Simulation summary

Within DFT (r2SCAN), tetragonal ordered BaIn₂.₅Al₁.₅ [P-4m2, No. 115] (at 1.5 GPa) is found to have a volumetric change of -3.041 %.

Within DFT (PBEsol), NbTe4 [P4/mcc] (+0.75% biaxial strain in the (100) plane) is found to have a volume of 29.0 Å3/atom. Experimentally, unstrained NbTe4 (P4/mcc) has a volume of 27.67 Å³/atom (diffraction).

triclinic C₁₀H₈Br₂Cl₂N₂Pd [P-1, No. 2] (at 2 GPa) was studied in TASK (remark: doubtful), where its hole effective mass (harmonic mean over directions) equals 3.950 m_e.

Within PBEsol+DMFT, hexagonal Pd₂Ni₃In₃ [P-62m, No. 189] is found to have a maximum dynamically screened moment of a d shell in the paramagnetic state of 0.127 μB, a maximum short-time (τ = 0) d-shell moment of 0.981 μB and an effective mass enhancement of 1.472.

Within DFT (PBEsol), orthorhombic VMnIrAu [Pmmm, No. 47] (remark: doubtful) is found to have a D_calc of 14.74 g cm⁻³, a mean nearest-neighbor separation of 2.674 Å, a cell parameter a of 3.766 Å, a lattice parameter b of 3.797 Å, a c lattice constant of 3.900 Å and an avg. NN distance at the Au site (12 neighbors) of 2.702 Å.

Within SevenNet-l3i5 (machine-learned potential), monoclinic Cd₂Sn₃O₈ [C2/m, No. 12] is found to have a ΔE_f of -1.46 eV/atom.

Within hybrid DFT (HSE06), tetragonal Hf₈NiAu₃ [P4/mmm, No. 123] is found to have an electronic DOS in a window of about ±0.4 eV centered on the Fermi energy of 0.367 states/eV per atom.

RhPtAl2 [Fm-3m] was studied in hybrid DFT (HSE06), where its ΔE_f equals -1.19 eV/atom.

Within PET-OMAD-S (machine-learned potential), trigonal Be₃Zn₃Se₄Te₂ [P3m1, No. 156] is found to have a ΔE_f of -0.53 eV/atom.

SrCuMnGe2 [I-4m2] (+3% uniaxial strain along [001]) was studied in HSEsol (remark: doubtful), where its strain energy equals 5.046 meV per atom and its stress along the uniaxial loading direction (positive for tension) equals 2.767 GPa.

tetragonal FeV₂InN [P4/mmm, No. 123] was studied in rMGGAC, where its net magnetic moment μ equals 0.44 μB/atom.

ScCuGe [P63/mmc] was studied in PET-OMat-S (machine-learned potential), where its ΔE_f equals -0.61 eV/atom.

Within DFT (r2SCAN), trigonal LaGaN₂ [P3₁21, No. 152] (uniaxially strained by -3.6% along [0001]) (remark: doubtful) is found to have a hole effective mass (harmonic mean over directions) of 1.434 m_e.

Within optPBE-vdW, monoclinic Hf₅Se₃S [Cm, No. 8] (constrained to the Ti₅Se₃S lattice) is found to have an electronic DOS in a window of about ±0.2 eV centered on the Fermi energy of 0.477 states/eV per atom.

Sc2PdSi2 [C2/m] (+2.4% uniaxial strain along [001]) was studied in optB86b-vdW (remark: doubtful: the average over energy may be far from the value at the Fermi level itself, and can even change the other way), where its electronic DOS in a window of about ±0.2 eV centered on the Fermi energy equals 0.735 states/eV per atom.

triclinic SnAu₂H₈ [P-1, No. 2] (uniaxially strained by +0.8% along [100]) was studied in DFT (LDA) (remark: doubtful: the average over energy may be far from the value at the Fermi level itself, and can even change the other way), where its electronic DOS in a window of about ±0.4 eV centered on the Fermi energy equals 0.052 states/eV per atom.